Fe-Co-Cu-Pb compound FeCoCuPb (F4̄3m, cubic); DFT-PBE; D_calc: 10.84 g/cc; average nearest-neighbor distance: 2.677 Å; unit cell dimension a: 6.181 Å; mean Fe-site bond distance (CN = 8): 2.677 Å
hafnium vanadium sulfide HfVS₄ (P4̄m2, tetragonal); PET-OMat-S (machine-learned potential); formation enthalpy: -0.9 eV/atom
Co3Pd3Sb2 (P4mm); SCAN (remark: doubtful: it includes the strain energy of another functional's geometry); formation enthalpy: -0.1 eV/atom
rock-salt RbBr (Fm-3m); GW (G₀W₀@PBE); calculated VBM–CBM gap: 6.9 eV [experimental value: band gap 7.5 eV (at an uncertain temperature)]
hafnium titanium niobium silicide HfTiNb₂Si₄ (Pm, monoclinic), biaxially strained by -0.75% in the (100) plane; DFT-PBEsol; density of states within about 0.2 eV of the Fermi energy: 0.476 states/eV per atom; energy difference ΔE with respect to the unstrained lattice: 2.097 meV/atom; average in-plane normal stress (+ tensile, − compressive): -2.710 GPa
chromium tungsten nitride CrWN₂ (P6̄m2, hexagonal), biaxially strained by -0.5% in the (0001) plane; DFT (LDA); net spin moment: 0.0 μ_B/atom
Hf₂S₂TeSe (P3m1, trigonal); optB88-vdW; formation enthalpy: -1.5 eV/atom
cobalt nickel silicide Co₄NiSi₁₀ (R3̄m, rhombohedral), biaxially strained by +2.4% in the (101̄0) plane; DFT-PBEsol; density of states within about 0.4 eV of the Fermi energy: 0.284 states/eV per atom
iron cobalt boride FeCoB₂ (Pmn2₁, orthorhombic); DFT-PBE; distance from iron to the furthest atom in its first coordination sphere: 2.157 Å
beta-Si3N4 (P63/m), at 9 GPa; DFT-PBE; effective mass of electrons: 0.50 m_0 [experimental value: Si3N4 (amorphous): electron mass 0.5 m_e (film, approximate value)]
Cs2Tl2Br3Cl3 (Fmm2), -0.8% uniaxial strain along [010]; DFT-r2SCAN; hole eff. mass (directional harmonic avg.): 0.505 m_0; energy difference ΔE with respect to the unstrained lattice: 0.319 meV/atom; uniaxial stress (+ tensile, − compressive): -0.279 GPa
W2Se3S, sheet, +4.8% biaxial strain in its plane; Stillinger-Weber (force field); energy difference ΔE with respect to the unstrained lattice: 60.81 meV/atom; mean in-plane 2D stress (positive = tensile): 6.021 N/m
magnesium cadmium zinc selenide MgCd₂ZnSe₄ (Amm2, orthorhombic); PET-OMAD-S+D3(BJ) (machine-learned potential); bulk elastic modulus: 56 GPa
yttrium niobate (YNbO₄) (P4̄m2, tetragonal), at p = 8 GPa; DFT-PBE; (V − V0)/V0: -4.490 %
barium tungsten sulfide Ba₃WS₆ (Fm3̄m, cubic), at p = 6 GPa; SCAN; calculated VBM–CBM gap: 0.2 eV
In5GaP6 (P-4m2), +2% uniaxial strain along [001]; DFT-PBE; energy difference ΔE with respect to the unstrained lattice: 1.935 meV/atom; uniaxial stress (+ tensile, − compressive): 1.252 GPa
ordered MnS₀.₅Te₀.₅ (P2₁/m, monoclinic); DFT-PBE; net spin moment: 0.0 μ_B/atom
Be-Pt compound Be₅Pt (F4̄3m, cubic); BLYP; volume per atom: 9 A^3/atom
Na-Cd compound NaCd (Pmmn, orthorhombic), +1.2% uniaxial strain parallel to [100]; DFT-PBEsol; volume per atom: 24 A^3/atom
Ni7Pd (Fm-3m); DFT-PBEsol; elastic stiffness coefficient c44: 138.1 GPa; largest atomic spin magnetic moment: 0.742 μ_B; Voigt-Reuss-Hill Poisson ratio ν_VRH: 0.303; vL (polycrystal): 6.033 km s⁻¹; polycrystalline transverse sound velocity: 3.207 km s⁻¹; Debye temperature from elastic constants: 479.9 K
anhydrite (calcium sulfate), -0.8% uniaxial strain parallel to [100]; DFT (LDA); effective mass of electrons: 0.53 m_0
Bi3SbTe6, sheet, -1.2% biaxial strain in its plane; DFT-PBEsol; average nearest-neighbor distance: 3.028 Å; separation of the outermost nuclei along the surface normal: 7.580 Å; minimum distance from Sb to its nearest neighbors: 2.935 Å; distance from antimony to the furthest atom in its first coordination sphere: 3.179 Å
SrAs₂O₆ (P3̄1m, trigonal); DFT-PBEsol; D_calc: 4.886 g/cc; average nearest-neighbor distance: 1.929 Å; unit cell dimension a: 4.906 Å; unit-cell edge length c: 5.436 Å; mean As-site bond distance (CN = 6): 1.857 Å [experimental value: a = 4.85, c = 5.41 Å (PbSb2O6 type)]
calcium zinc oxide CaZnO₂ (P3m1, trigonal), biaxially strained by +1% in the (0001) plane; PET-OMat-S (machine-learned potential); energy difference ΔE with respect to the unstrained lattice: 1.984 meV/atom; average in-plane normal stress (+ tensile, − compressive): 2.584 GPa